Simulation summary

[optB86b-vdW] Cr2CoPb (Fm-3m): density of states within about 0.2 eV of the Fermi energy = 1.082 states/eV per atom, ⟨v_F⟩ = 1.947 10⁵ m/s, degree of spin polarisation around E_F = 44.52 %, largest local spin magnetic moment μ_spin = 2.713 μB
[PET-OMat-S (machine-learned potential)] WCoNi2Si8 (P4mm): B_0 = 165 GPa
[HSE06] Sn3SiC4 (P-43m), +1.2% biaxial strain in the (001) plane: calculated band gap = 2.28 eV
[revPBE] ZrTi2PtSi4 (Pm): density of states within about 0.2 eV of the Fermi energy = 0.572 states/eV per atom
[WC] sulfur dioxide (P41212): calculated band gap = 2.71 eV
[EAM (force field)] WMo (Cmme), +1% (100) biaxial strain: strain energy per atom = 5.207 meV per atom, average in-plane stress (tensile positive) = 5.242 GPa
[PBEsol] SnBiSbTe4, 2D sheet, ε_yy = +3%, other strain components zero, y in-plane and ⊥ shortest lattice vector: electron effective mass = 0.11 m_0
[WC] Be3AlPBi2 (P-6m2): density of states within about 0.2 eV of the Fermi energy = 0.243 states/eV per atom
[PBE] CdZn2S3 (P3m1), -3% uniaxial deformation along [11-20]: a-axis length = 3.955 Å, c = 19.68 Å, density ρ = 4.320 g/cm^3, average nearest-neighbor distance = 2.377 Å, shortest center-to-vertex distance in the Cd coordination polyhedron = 2.501 Å, distance from cadmium to the furthest atom in its first coordination sphere = 2.548 Å
[PBE] GaAl2Sb2As (P3m1), +3% (10-10) biaxial strain, out-of-plane dimension fixed: lowest zone-center optical phonon frequency (negative if imaginary) = 46.77 1/cm
[r2SCAN] WMoGeSi3 (Amm2), -2.25% uniaxial deformation along [001]: V/N = 13.6 Å^3/atom
[r2SCAN] RhCu2Al3 (Fmm2), at 10 GPa: distance from copper to the furthest atom in its first coordination sphere = 2.679 Å, volumetric strain = -6.454 %
[GFN1-xTB (tight binding)] Ge2SiC (Cm): calculated band gap = 0.00 eV
[SCAN] AuSn8Sb (C222): density of states within about 0.2 eV of the Fermi energy = 0.463 states/eV per atom
[PBEsol] Sn2SiGe3 (P3m1), +2% biaxial strain in the (0001) plane, other dimensions held: average nearest-neighbor distance = 2.549 Å, shortest center-to-vertex distance in the Sn coordination polyhedron = 2.633 Å, distance from tin to the furthest atom in its first coordination sphere = 2.671 Å
[vdW-DF] FeTaSe4, sheet: density of states within about 0.2 eV of the Fermi energy = 0.284 states/eV per atom
[PBEsol] WP2 (C2/m), +0.8% uniaxial strain along [010]: V/N = 14.5 Å^3/atom [expt.: unstrained WP2 (C2/m): volume = 14.60 Å³/atom (diffraction)]
[GLLB-SC] PbCd5S2Se4 (Cm), +1.5% axial strain along [010] at fixed cross-section (remark: doubtful): orientationally averaged effective hole mass (harmonic average) = 1.089 m_0
[r2SCAN] alphaII-vanadyl phosphate (remark: doubtful: it includes the strain energy of another functional's geometry): relative energy E_rel (reference: C2/c structure) = -64.54 meV per atom
[LDA] ScBN2 (C2/m), -1.2% (001) biaxial strain: density of states within about 0.2 eV of the Fermi energy = 0.148 states/eV per atom
[MACE-MPA-0+D3(BJ) (machine-learned potential)] BiSbSe3 (R3m): V/N = 27.3 Å^3/atom
[PBEsol] trichromium silicide (Fm-3m): density ρ = 6.815 g/cm^3, average nearest-neighbor distance = 2.442 Å, a-axis length = 5.640 Å, mean bond length between the Cr site and its 8 nearest neighbours = 2.442 Å [expt.: Cr3Si (A15, Pm-3n): density = 6.5 g/cm³]
[PBEsol] Ga2SbBi (R3m) (remark: without LO-TO splitting): top zone-centre optical mode = 205 1/cm
[PBEsol] CoAg (Cmmm): enthalpy of formation = 0.54 eV/atom
[PBE] LaYS3 (P3m1): lowest zone-center optical phonon frequency (negative if imaginary) = 78.26 1/cm, average ε_∞ = 6.938
[r2SCAN] Sb2Ge3O9, 2D sheet, uniaxial ΔL/L_0 = +1.5% along the in-plane direction orthogonal to a shortest lattice vector: in-plane transverse strain = 0.303 %
[PBEsol] SnSiO4 (I-4), fixed GeSiO4 cell: total (electronic + ionic) dielectric constant = 5.6
[TPSS] AlGaSb2 (P-4m2): V/N = 29.7 Å^3/atom
[PBE+U] Li5NiF8 (C2/m): net magnetic moment μ = 0.21 Bohr magnetons per atom
[r2SCAN+rVV10] Ca3HgO4 (P4/mmm): orientationally averaged effective hole mass (harmonic average) = 0.613 m_0
[PBEsol] ε-Au3In, +0.8% uniaxial deformation along [100]: V/N = 17.9 Å^3/atom [expt.: unstrained Au3In (Pmmn): volume = 17.98 Å³/atom (diffraction)]
[PBE] γ-MoC (P-6m2), -1% uniaxial strain along [0001] (remark: without LO-TO splitting): top zone-centre optical mode = 599 1/cm